| Formula | Space group | Functional | Average volume per atom [Å³/atom] | experiment |
|---|---|---|---|---|
| BaHgSe2 | Pmc21 | r2SCAN+rVV10 | 31.4 | volume 30.76 Å³/atom (153 K, diffraction) |
| Cd3Sb2 | P21/m | r2SCAN+rVV10 | 29.9 | - |
| Li2CoF6 | P42/mnm | DFT-r2SCAN | 9.9 | - |
| Na2LaBiO4 | P2/c | DFT-r2SCAN | 15.5 | - |